Simulation summary

1. Al3As2P (space group Imm2), -1.5% uniaxial strain parallel to [010]: GFN1-xTB (tight binding) mean atomic volume 21.4 Å3/atom
2. GaAlO3 (space group R-3): MACE-MPA-0 (machine-learned potential) mean atomic volume 9.4 Å3/atom
3. titanium molybdenum sulfide TiMoS4 (space group P2/m): DFT-LDA mean atomic volume 17.4 Å3/atom
4. tin hafnium nitride SnHfN2 (space group Ima2): PET-OMAD-S (machine-learned potential) mean atomic volume 16.6 Å3/atom
5. Si4GeC3 (space group P-43m), +1% uniaxial strain along [111]: DFT (PBE) mean atomic volume 12.9 Å3/atom
6. magnesiochromite (magnesium chromite): SCAN (remark: not the ground state) mean atomic volume 10.4 Å3/atom [experimental value: volume 10.32 Å³/atom (293 K, diffraction)]
7. rock-salt vanadium monocarbide: DFT-LDA mean atomic volume 8.6 Å3/atom [experimental value: volume 9.14 Å³/atom (diffraction)]
8. silver(I) chloride (space group Pm-3m): DFT (PBEsol) mean atomic volume 18.2 Å3/atom [experimental value: AgCl (Fm-3m): volume 21.33 Å³/atom (diffraction)]
9. copper tin antimonide Cu12Sn3Sb (space group Pmm2): DFT (PBE) mean atomic volume 14.8 Å3/atom
10. Ag3CuPd2Sn2 (space group Pm): DFT (PBEsol) mean atomic volume 16.5 Å3/atom
11. Ni2GeSi (space group Pmn21), +2% uniaxial strain along [100]: PET-OMAD-S (machine-learned potential) mean atomic volume 12.5 Å3/atom
12. Hf2O8PbSi (space group I-4m2): DFT (PBE) mean atomic volume 12.5 Å3/atom
13. Th-Tl compound Th3Tl5 (space group Cmcm): DFT (PBEsol) mean atomic volume 27.5 Å3/atom
14. Cu-Zn compound CuZn (space group P4/mmm): DFT (PBEsol) mean atomic volume 12.4 Å3/atom [experimental value: CuZn (Pm-3m): volume 12.77 Å³/atom (diffraction)]
15. alpha-KHF2 (space group I4/mcm), +0.75% uniaxial strain along [110]: MACE-MPA-0+D3(BJ) (machine-learned potential) mean atomic volume 14.0 Å3/atom [experimental value: unstrained KHF2 (I4/mcm): volume 13.68 Å³/atom (diffraction)]
16. ordered Ge2.5Sn0.5N4 (space group Pm): revPBE mean atomic volume 13.6 Å3/atom
17. copper manganese oxide CuMnO2 (space group P-1), external pressure of 1.5 GPa: DFT (r2SCAN) mean atomic volume 11.3 Å3/atom [experimental value: CuMnO2 (C2/m) at ambient pressure: volume 11.38 Å³/atom (diffraction)]
18. ordered NbS1.5Se0.5 (space group P3m1), P3m1 ordered phase, 20% dissimilar pairs: PBE+D3(BJ) mean atomic volume 19.4 Å3/atom
19. CaHBO3 (space group P21/c), +1% biaxial strain in the (001) plane: DFT (PBE) mean atomic volume 11.0 Å3/atom [experimental value: unstrained CaHBO3 (P21/c): volume 10.61 Å³/atom (diffraction)]
20. LiNbO3-type FeO3Ti, (0001) in-plane biaxial strain of +1.5%: DFT (PBEsol) mean atomic volume 10.2 Å3/atom [experimental value: unstrained FeO3Ti (R-3): volume 10.53 Å³/atom (diffraction)]
21. AlV (space group P-6m2), -0.75% biaxial strain in the (0001) plane: DFT (PBE) mean atomic volume 14.3 Å3/atom
22. ordered InTe0.5S0.5 (space group Fmmm), (001) in-plane biaxial strain of -1.6%: DFT (r2SCAN) mean atomic volume 29.6 Å3/atom
23. CoCu3 (space group Pmmm), +2% biaxial strain in the (001) plane: DFT (PBE) mean atomic volume 12.0 Å3/atom
24. C2HfN4NbTa4 (space group P3m1): DFT (PBE) mean atomic volume 11.3 Å3/atom